triclinic C4H5N3Se5 (P-1, no. 2) by vdW-DF-C09 -> reciprocal of the direction-averaged inverse hole effective mass 1.268 mₑ
trigonal MnSe (manganese(II) selenide) (P-3m1, no. 164), +2% biaxial strain in the (0001) plane, other dimensions held by HSE06 -> calculated band gap 2.73 eV [measured: unstrained MnSe (NaCl type, Fm-3m): band gap 2.5 eV]
orthorhombic CuInSbSe4 (Imma, no. 74) by LDA+U -> D(E) averaged from about 0.4 eV below to about 0.4 eV above EF 0.366 states/eV per atom
tetragonal Yb2Eu2Bi2O (I4/mmm, no. 139), +4.5% biaxial strain in the (001) plane, other dimensions held by PBEsol (remark: 4f moments left out) -> near-EF spin polarization 98.49 %, largest on-site spin moment 6.633 μB, strain energy per atom 38.01 meV atom⁻¹, direction-averaged in-plane stress σip (positive for tension) 4.859 GPa
Be2Ag4SiGeS8 (Amm2) by HSE06 -> calculated minimum direct band gap 2.101 eV
rhombohedral VMn2GaO6 (R3, no. 146), -1.6% biaxial strain in the (0001) plane by HSE06 -> largest on-site spin moment 4.252 μB
Pb4SSe2Te (P4/mmm) by PBEsol -> VRH shear modulus G 28.10 GPa, E_VRH 71.37 GPa, elastic stiffness constant C11 88.23 GPa, elastic stiffness constant C12 57.19 GPa, elastic stiffness constant C13 10.55 GPa, elastic stiffness constant C33 132.3 GPa
Al4Se3S2 (C2/m), on the lattice of In4Se3S2 by TM -> D(E) averaged from about 0.2 eV below to about 0.2 eV above EF 0.286 states/eV per atom
epsilon-indium monoselenide, +2.4% uniaxial strain along [11-20] by SCAN -> calculated band gap 0.56 eV [measured: unstrained InSe (P-6m2): band gap 1.31 eV (4 K, near-band-edge photoluminescence peak)]
HgZn5S5Se (P3m1) by Stillinger-Weber (force field) -> volume 21.2 Å³/atom
tetragonal LuCuCoP2 (I-4m2, no. 119) by mBEEF -> E_f -0.72 eV per atom
WCr2PtC (P4/mmm), +1% biaxial strain in the (001) plane, other dimensions held by AM05 -> magnetic moment 0.00 μ_B/atom
orthorhombic Sc5Ga3N8 (C222, no. 21) by RPA@r2SCAN -> E_f -1.32 eV per atom
trigonal PtCu5Al4 (P3m1, no. 156), -1.2% biaxial strain in the (0001) plane by r²SCAN -> lattice parameter a 2.679 Å, lattice parameter c 21.41 Å, mass per unit volume 7.746 g cm⁻³, average nearest-neighbor distance ⟨dNN⟩ 2.572 Å, shortest Al–neighbor distance in the first coordination shell 2.532 Å, maximum distance from Al to its first-shell neighbors 2.874 Å
orthorhombic HfZrV6Ge4 (Amm2, no. 38), -2.4% biaxial strain in the (001) plane by HSE06 -> volume 14.7 Å³/atom
orthorhombic MnPt4CoNi3 (Imm2, no. 44) by MACE-MPA-0 (machine-learned potential) -> volume 13.6 Å³/atom
orthorhombic ZrRuSi (Pnma, no. 62), +1.2% uniaxial strain along [001] by HSE06 -> D(E) averaged from about 0.4 eV below to about 0.4 eV above EF 0.249 states/eV per atom
tetragonal IrCo3Al4 (P4/mmm, no. 123) by r2SCAN+rVV10 -> volume 11.8 Å³/atom
C20H17ClN2O4 (P1), at 8 GPa by PBEsol0 -> calculated band gap 4.57 eV
trigonal LiCu2F6 (P321, no. 150) by r²SCAN -> volume 10.3 Å³/atom
orthorhombic Sc5Sb4S (Immm, no. 71), -2.4% uniaxial strain along [010] by r²SCAN -> volume 23.6 Å³/atom
tetragonal Ba2PrRuO6 (P4/mmm, no. 123), +4.5% uniaxial strain along [100] by HSE06 -> largest on-site spin moment 1.510 μB [measured: unstrained Ba2PrRuO6 (P21/c): ordered moment 2.2 μB (powder, for Pr, 7 K, neutron diffraction)]
hexagonal Hf5Ta (P-62m, no. 189) by PBEsol -> D(E) averaged from about 0.2 eV below to about 0.2 eV above EF 1.235 states/eV per atom
hexagonal Ba6GaBiSb (P-6, no. 174) by HSE06 (remark: doubtful: it includes the strain energy of another functional's geometry) -> E_f -0.74 eV per atom